First-principles data

When a two-dimensional crystal of ScGe₂SbSe₅ (+3% equibiaxial in-plane strain) is calculated with HSE06 (remark: doubtful), the EA is 4.53 eV.

We ran PBE on ordered Ge₀.₈Sn₀.₂ [I4̄m2] and found that its density ρ is 5.170 g/cm3, its mean NN distance is 2.562 Å, its lattice parameter along the a axis is 4.202 Å, its c-axis length is 29.78 Å and its average Sn-site bond length (4 nearest neighbors) is 2.649 Å.

When MnB2 [P6/mmm] is calculated with PBEsol, the lattice parameter along the a axis is 2.988 Å, the c-axis length is 2.885 Å, the density ρ is 5.700 g/cm3, the mean NN distance is 1.899 Å, the shortest Mn–neighbor distance in the first coordination shell is 2.249 Å and the d_max from Mn to its first coordination shell is 2.249 Å. Experimentally, it has a = 3.007, c = 3.037 Å (diffraction) and a density of 5.3 g/cm³.

When GaAl₂Sb₃ [I4̄m2] is calculated with r2SCAN, the calculated smallest direct gap is 1.044 eV.

We ran PBEsol on Ag₂MgGeS₄ [Ama2] and found that its V/N is 21.8 Å3/atom.

When W2S3Se [P-3m1] (P-3m1 order with 20% unlike pairs) is calculated with GFN1-xTB (tight binding), the V/N is 17.4 Å3/atom.

When Hf₂VRh [Cmmm] is calculated with PBEsol, the density ρ is 12.44 g/cm3 and the mean NN distance is 2.784 Å.

When CuTaRuCo₅ [Pmm2] is calculated with PBEsol, the formation enthalpy is 0.03 eV atom⁻¹.